With PET-OMAD-S (machine-learned potential), we obtain for alpha-tungsten carbide a volume of 10.3 Å³/atom. When WC (P-6m2) is measured, the volume is 10.32 Å³/atom (diffraction). Calculations on HfV2WN2 [P4mm] with DFT-PBEsol yield a volume of 11.5 Å³/atom. Calculations on silver orthophosphate [P-43n] with DFT-PBEsol yield a volume of 13.3 Å³/atom. Experimentally, Ag3PO4 (P-43n) has a volume of 13.68 Å³/atom (diffraction). Calculations on ordered Mg0.5Zn0.5O [P3m1] (P3m1 ordering, 50% unlike pairs) with rigid-ion Morse (force field) yield a volume of 11.8 Å³/atom. Calculations on BaSr2Hf3O9 [P-3m1] with DFT-PBE yield a volume of 14.3 Å³/atom. With DFT (LDA), we obtain for NbWS2Se2 [P3m1] ((0001) biaxial strain, ε = -1.6%) a volume of 18.2 Å³/atom. Calculations on BaAlGe [P-6m2] with DFT-PBEsol yield a volume of 27.7 Å³/atom. Calculations on LaB2 [P6/mmm] with DFT-PBEsol yield a volume of 13.3 Å³/atom. With DFT (LDA), we obtain for Al2NP [P3m1] ((0001) biaxial strain, ε = +2%) a volume of 15.1 Å³/atom. Calculations on LiZrTa [P63/mmc] with DFT-PBE yield a volume of 18.2 Å³/atom. With PET-OMAD-S (machine-learned potential), we obtain for Ti3Mo3Si5 [Cm] a volume of 14.9 Å³/atom. With DFT (LDA), we obtain for CoNi2Si6 [Cmmm] a volume of 12.5 Å³/atom. Calculations on VRh2Sn [I4/mmm] ((001) biaxial strain, ε = -0.5%) with PET-OMat-S (machine-learned potential) yield a volume of 15.4 Å³/atom. Experiment gives unstrained VRh2Sn (I4/mmm) a volume of 15.04 Å³/atom (diffraction). Calculations on RuPd2NiSi4 [Pm] (uniaxial strain ε = -2.4% along [100]) with DFT-PBE yield a volume of 14.0 Å³/atom. Calculations on CsCl-type AgLa ((001) biaxial strain, ε = +1%) with DFT-PBE yield a volume of 28.2 Å³/atom. As measured, unstrained AgLa (Pm-3m) has a volume of 26.58 Å³/atom (diffraction). Calculations on Ge9C [R3m] with GFN1-xTB (tight binding) yield a volume of 22.0 Å³/atom. With PET-OMat-S (machine-learned potential), we obtain for huanzalaite (magnesium tungstate) a volume of 11.5 Å³/atom. In the lab, it shows a volume of 10.98 Å³/atom (diffraction). With DFT-PBE, we obtain for WSiO4 [Pnc2] a volume of 9.5 Å³/atom. Calculations on YSc2InN4 [R-3m] with DFT-PBEsol yield a volume of 12.3 Å³/atom. Calculations on ε-cobalt monosilicide with MS2 yield a volume of 10.5 Å³/atom. With PET-OMat-S (machine-learned potential), we obtain for zinc telluride [P63/mmc] a volume of 24.2 Å³/atom. Experimentally, ZnTe (F-43m) has a volume of 28.22 Å³/atom (diffraction). With DFT-PBEsol, we obtain for ordered CoNiAs1.5P0.5 [Pmm2] (P = 10 GPa) a volume of 12.5 Å³/atom. With PBE+U, we obtain for K3MgFe2F9 [Cmmm] a volume of 14.2 Å³/atom. Calculations on ZrSi3O8 [P-4m2] ((001) biaxial strain, ε = -1.5%) with DFT-PBEsol yield a volume of 19.8 Å³/atom.